Calculated properties

crystal  symmetry  case  theory  V/N [Å³ per atom]  experiment
ZrAl3-type Pd$_{3}$In  -  -  DFT (PBEsol)  15.6  -
As6 Ga6 In1 Sb1  No. 160  P = 2 GPa  DFT (PBEsol)  23.6  -
Ca4 O5 Zn1  No. 79  ε$_{biax}$ = +0.5% in the (001) plane  HSE06 hybrid DFT  13.2  -
Nb1 Se8 Sn3  No. 156  -  r2SCAN+rVV10  25.5  -
Bi1 Pb1 Rb1  No. 186  -  N12  43.3  -
Ca1 F6 Li1 Lu1  No. 143  uniaxially strained by -0.8% along [1$\bar{1}$00]  r2SCAN meta-GGA  11.1  -
Cd1 Ge2 I2 O2  No. 12  -  rVV10  23.9  -
Mo1 Ni2 Si4 Zr1  No. 99  -  DFT (PBEsol)  13.8  -
C$_{8}$H$_{12}$O$_{4}$  No. 2  P = 2 GPa  r2SCAN+D3(BJ)  7.2  C8H12O4 (P-1) at ambient pressure: volume 8.54 Å³/atom (298 K, diffraction)
LiZrNiIn  P4222  -  MACE-MPA-0 (machine-learned potential)  16.9  -
In2GaBP4  I-42m  -  PBEsol0  19.7  -
Ca1 H6 Ir1 Na1  No. 131  -  optB88-vdW  10.3  -
Co1 Pd2 Pt1  No. 119  -  DFT (PBEsol)  13.8  -
Al2 La1 Pt4  No. 139  -  BEEF-vdW  18.0  -
Ba2 In7 Sn1  No. 115  -  DFT (PBEsol)  29.4  -
Co1 Re1 S4  No. 65  -  r2SCAN meta-GGA  16.7  -
C4 Mo2 Si1 Zr1  No. 156  ε$_{biax}$ = +1% in the (11$\bar{2}$0) plane  PET-OMAD-S (machine-learned potential)  12.9  -
Ge4 P4 Ru1  No. 1  -  HSE06 hybrid DFT  18.0  -
In1 N4 Sc2 Y1  No. 47  -  DFT (PBEsol)  12.4  -
aluminium orthovanadate (AlVO$_{4}$)  No. 141  -  r2SCAN meta-GGA  10.9  -
As2 Ba3 Bi1 Na3  No. 189  P = 3 GPa  DFT (PBEsol)  28.7  -
Y6WO12  R-3  +2% uniaxial strain along [0001]  MACE-MPA-0 (machine-learned potential)  14.1  unstrained Y6WO12 (R-3): volume 13.48 Å³/atom (diffraction)
ordered Hf$_{1.5}$Ti$_{0.5}$Ni$_{3}$  No. 38  -  r2SCAN meta-GGA  14.1  -
ordered Cu$_{3}$Sn$_{0.5}$Ge$_{0.5}$  No. 123  -  r2SCAN+rVV10  13.0  -
Cs2CaMgAg2S4  C222  -  r2SCAN meta-GGA  29.5  -
Sn3Si2  R-3m  +1% biaxial strain in the (0001) plane  vdW-DF-C09  29.6  -
Bi2 O1 Zn4  No. 139  -  DFT (PBEsol)  19.2  -
Ag1 F4 Li3 Sr4 Te4  No. 121  uniaxially strained by -3% along [110]  r2SCAN meta-GGA  22.0  -
NbNi5  F-43m  at 3 GPa  DFT (PBEsol)  11.4  -
O1 Pb1 Se2 Si1  No. 19  -  SOGGA  24.0  -
C$_{10}$H$_{8}$Br$_{2}$Cl$_{2}$N$_{2}$Pd  No. 2  P = 2 GPa  r2SCAN+D3(BJ)  11.9  C10H8Br2Cl2N2Pd (P-1) at ambient pressure: volume 14.00 Å³/atom (150 K, diffraction)
Br3 F1  No. 36  -  SevenNet-l3i5+D3(BJ) (machine-learned potential)  25.8  -